First-principles data

BaSrSi4 [P-3m1]
functional: DFT-PBE
volume: 24.5 Å³/atom

wurtzite magnesium oxide, +1.6% uniaxial strain along [11-20]
functional: DFT (LDA)
volume: 11.7 Å³/atom
experiment: unstrained MgO (Fm-3m): volume = 9.34 Å³/atom (diffraction)

TlAlPAs [R3m]
functional: PET-OMAD-S (machine-learned potential)
volume: 24.9 Å³/atom

SnZnO2 [P3m1]
functional: MACE-MPA-0 (machine-learned potential)
remark: doubtful: it relaxed to a cell whose proportions differ from the given one's by over 8%
volume: 17.1 Å³/atom